Computed values

Formula & Symmetry & System & Method & Remark & Result & observed \\
\hline
orthorhombic CdZnSeTe & Pmm2, #25 & under biaxial strain of +3% in the (001) plane & PET-MAD-S 1.6 (machine-learned potential) & - & mean atomic volume 29.3 Å³ per atom & - \\
tetragonal BaCa2LaNi & P4/mmm, #123 & - & optB88-vdW & - & calculated band gap 0.00 eV & - \\
TaNb2Cr2Mo & Cmmm & +2.4% biaxial strain in the (010) plane, other dimensions held & PBEsol & - & N(E) within ~0.2 eV of EF 0.833 states/eV per atom; E_strain 26.12 meV per atom; average in-plane stress (σxx + σyy)/2 (tensile > 0) 10.84 GPa & - \\
SrTiSb & I4/mmm & +1% biaxial strain in the (110) plane & r²SCAN & - & N(E) within ~0.2 eV of EF 0.952 states/eV per atom; E_strain 1.735 meV per atom; average in-plane stress (σxx + σyy)/2 (tensile > 0) 1.004 GPa & - \\
CaBi2S4 & R-3m & - & rev-vdW-DF2 & - & mean atomic volume 25.4 Å³ per atom & - \\
tetragonal La2AsO2 & I4/mmm, #139 & - & PBEsol & without LO-TO splitting & highest phonon wavenumber at q = 0 (without LO–TO splitting) 461 cm-1 & - \\
rhombohedral RbSnP & R3m, #160 & - & HLE17 & - & harmonic mean of the directional hole effective masses 0.579 m_0 & - \\
NaCl-type scandium monoselenide & - & under biaxial strain of -1% in the (001) plane & MS1 & - & mean atomic volume 20.2 Å³ per atom & unstrained ScSe (Fm-3m): volume = 20.09 Å³/atom (diffraction) \\
orthorhombic In2Al2GaN4As & Imm2, #44 & - & r²SCAN+D3(BJ)-ATM+SOC & - & E_form -0.59 eV per atom & - \\
TaHfSi2P2 & P4mm & - & r²SCAN & - & mean atomic volume 15.8 Å³ per atom & - \\
rhombohedral PdRuF6 & R-3, #148 & under biaxial strain of +0.5% in the (0001) plane & HSE06 & - & total magnetic moment per atom 0.50 Bohr magnetons per atom & - \\
LaV2Si2C & P4/mmm & - & r²SCAN & - & N(E) within ~0.2 eV of EF 0.579 states/eV per atom; Drude plasma energy ħω_p averaged over directions 2.783 eV; in-plane Drude plasma frequency 2.989 eV; bare c-axis plasma frequency ωp,c 2.317 eV; direction-averaged ρλ 20.89 10⁻¹⁶ Ω m²; ρ0λ within the basal plane 17.29 10⁻¹⁶ Ω m² & - \\
trigonal Ir2Ni & P-3m1, #164 & - & PBEsol & - & total magnetic moment per atom 0.03 Bohr magnetons per atom & - \\
orthorhombic CuAl5 & Pmmm, #47 & at the lattice parameters of AgAl5 & r²SCAN & - & N(E) within ~0.2 eV of EF 0.358 states/eV per atom & - \\
CaC2 & P42/mnm & - & evGW0@r²SCAN & - & calculated band gap 4.44 eV & - \\
monoclinic ordered In0.75Al0.25Bi & Pm, #6 & - & r²SCAN & - & mass per unit volume 6.796 g/cm³; mean nearest-neighbour distance 2.842 Å; lattice parameter a 7.733 Å; unit-cell parameter b 4.692 Å; unit-cell edge length c 8.132 Å; conventional-cell β 90.01 ° & - \\
MgCd2WO6 & R3 & at 10 GPa & HSE06 & - & calculated band gap 4.16 eV & - \\
tetragonal Ba2CaRuS6 & I4/m, #87 & - & PBEsol & - & calculated band gap 0.00 eV & - \\
hexagonal Ti4ZnAlN2 & P-6m2, #187 & - & PBEsol & - & mean atomic volume 12.8 Å³ per atom & - \\
trigonal Sc3Pt2 & P-3m1, #164 & - & PBEsol & - & E_form -1.04 eV per atom & - \\
cubic Ra2YMoO6 & Fm-3m, #225 & under biaxial strain of -1.5% in the (001) plane & GAM & - & N(E) within ~0.2 eV of EF 0.442 states/eV per atom; E_strain 6.446 meV per atom; average in-plane stress (σxx + σyy)/2 (tensile > 0) -4.116 GPa & - \\
Ge3Si2C3 & Fmm2 & - & r²SCAN+SOC & - & E_form 0.28 eV per atom & - \\
orthorhombic Zn5Hg2S6Se & Imm2, #44 & - & PET-OMat-S (machine-learned potential) & - & E_form -0.60 eV per atom & - \\
In3AlSe6 & R3 & - & r²SCAN & - & wavenumber of the lowest-lying optical phonon at the Brillouin zone centre (negative if imaginary) 53.71 cm-1 & - \\
triclinic Bi2Cl2I3Br & P1, #1 & - & HSE06+D3(BJ) & without LO-TO splitting & highest phonon wavenumber at q = 0 (without LO–TO splitting) 209 cm-1 & - \\
monoclinic WAlO4 & C2/m, #12 & - & HSE06 & without LO-TO splitting & highest phonon wavenumber at q = 0 (without LO–TO splitting) 909 cm-1 & - \\
MgAu4Sn & F-43m & - & LDA & - & bulk modulus B 135 GPa & - \\
orthorhombic LaLuAg2Cu2Zn6 & Imm2, #44 & - & SevenNet-l3i5 (machine-learned potential) & without LO-TO splitting & highest phonon wavenumber at q = 0 (without LO–TO splitting) 226 cm-1 & - \\
orthorhombic TiVSi2 & Immm, #71 & - & PBEsol & - & N(E) within ~0.2 eV of EF 0.628 states/eV per atom; average band velocity magnitude at EF 4.137 10⁵ m/s; Drude plasma energy ħω_p averaged over directions 5.039 eV; direction-averaged ρλ 9.824 10⁻¹⁶ Ω m² & - \\
RbCuS & Cmcm & - & PBEsol & - & structural energy difference relative to the I4/mmm form -22.23 meV per atom & - \\
FeAl & Imma & at 2 GPa & PBEsol & - & wavenumber of the lowest-lying optical phonon at the Brillouin zone centre (negative if imaginary) 178.6 cm-1 & - \\
cubic LiHfRhSn & F-43m, #216 & - & LDA & - & mean atomic volume 15.8 Å³ per atom & - \\